## Li₂CdGeS₄ (Pmn2₁)
rVV10 results
volume per atom: 21.6 A^3/atom
measured: volume = 21.10 Å³/atom (296 K, diffraction)

## β-K2SO4-type thallous selenate
optB88-vdW results
volume per atom: 18.9 A^3/atom
measured: volume = 18.84 Å³/atom (291 K, diffraction)

## Pr₃Ga₃Ge₂O₁₀S₃ (P6̄2c)
r2SCANh results
volume per atom: 15.5 A^3/atom

## tetragonal potassium hyperoxide (I4/mmm)
r2SCAN+rVV10 results
volume per atom: 16.3 A^3/atom
measured: volume = 18.16 Å³/atom (diffraction)

## rock-salt strontium monoselenide
rev-vdW-DF2 results
volume per atom: 30.4 A^3/atom
measured: volume = 30.23 Å³/atom (diffraction)

## trinickel diborate (Pnnm)
HSEsol results
volume per atom: 8.8 A^3/atom
measured: volume = 9.07 Å³/atom (diffraction)

## antifluorite dirubidium sulfide (Fm3̄m)
revPBE+D3 results
volume per atom: 38.9 A^3/atom
measured: volume = 37.31 Å³/atom (diffraction)

## chalcopyrite copper indium ditelluride
revPBE+D3 results
volume per atom: 29.5 A^3/atom
measured: volume = 29.33 Å³/atom (diffraction)

## zirconium(IV) silicate (I4₁/amd)
revTPSS results
volume per atom: 11.1 A^3/atom
measured: volume = 10.88 Å³/atom (diffraction)

## AlB2-type TiB2 (P6/mmm)
PBE0 results
volume per atom: 8.4 A^3/atom
measured: volume = 8.59 Å³/atom (diffraction)

## CsYHgSe₃ (Cmcm)
r2SCAN+D4 results
volume per atom: 31.4 A^3/atom
measured: volume = 30.65 Å³/atom (153 K, diffraction)

## D88 pentatitanium trisilicide
vdW-DF3-opt2 results
volume per atom: 15.2 A^3/atom
measured: volume = 15.57 Å³/atom (diffraction)

## body-centered cubic elemental potassium
r2SCAN+rVV10 results
volume per atom: 74.7 A^3/atom
measured: volume = 75.62 Å³/atom (diffraction)

## YNiAl₂ (Cmcm)
r2SCANh results
volume per atom: 17.7 A^3/atom

## orthorhombic lithium gallium disulfide
vdW-DF2 results
volume per atom: 21.4 A^3/atom
measured: volume = 19.90 Å³/atom (diffraction)

## delafossite copper(I) ferrite
r2SCAN+rVV10 results
volume per atom: 11.2 A^3/atom
measured: volume = 11.41 Å³/atom (diffraction)

## pyrochlore silver metaantimonate
r2SCANh results
volume per atom: 13.5 A^3/atom
measured: volume = 13.44 Å³/atom (298 K, diffraction)

## cubic strontium metagermanate
revTPSS results
volume per atom: 11.2 A^3/atom
measured: SrGeO3 (C2/c): volume = 15.91 Å³/atom (293 K, diffraction)

## protonated trititanate (C2/m)
DFT (r2SCAN) results
volume per atom: 11.9 A^3/atom
measured: volume = 11.31 Å³/atom (300 K, diffraction)

## K₄Ge(P₂S₆)₂ (C2/c)
DFT (PBE) results
volume per atom: 28.8 A^3/atom
measured: volume = 25.91 Å³/atom (293 K, diffraction)

## C14 Laves phase TaFe₂
DFT (r2SCAN) results
volume per atom: 13.5 A^3/atom

## rock-salt magnesium monosulfide (Fm3̄m)
DFT (PBEsol) results
volume per atom: 17.4 A^3/atom
measured: volume = 17.61 Å³/atom (diffraction)

## LaOs4Sb12 (Im-3)
vdW-DF-cx results
volume per atom: 23.9 A^3/atom

## rock-salt thulium monoarsenide
SCAN results
volume per atom: 23.1 A^3/atom
measured: volume = 23.28 Å³/atom (diffraction)

## hcp dysprosium (P6₃/mmc)
optB86b-vdW results
volume per atom: 30.5 A^3/atom
measured: volume = 31.53 Å³/atom (49 K, diffraction)

## MnSiO3 (P21/c)
rev-vdW-DF2 results
volume per atom: 11.7 A^3/atom
measured: volume = 11.39 Å³/atom (diffraction)

## ReO3-type scandium(III) fluoride
r2SCAN0 results
volume per atom: 16.2 A^3/atom
measured: volume = 16.15 Å³/atom (300 K, diffraction)

## CsGdCdSe3 (Cmcm)
revPBE results
volume per atom: 35.2 A^3/atom
measured: volume = 31.48 Å³/atom (153 K, diffraction)

## rock-salt sodium hydride
OFR2 results
volume per atom: 13.5 A^3/atom
measured: volume = 14.53 Å³/atom (diffraction)

## defect chalcopyrite mercury selenogallate
OFR2 results
volume per atom: 25.4 A^3/atom

## Cu2ZnSnSe4 (I-42m)
PBE0 results
volume per atom: 23.4 A^3/atom
measured: volume = 22.93 Å³/atom (diffraction)

## natrotantite (Na₂Ta₄O₁₁)
vdW-DF3-opt2 results
volume per atom: 12.1 A^3/atom
measured: volume = 11.92 Å³/atom (293 K, diffraction)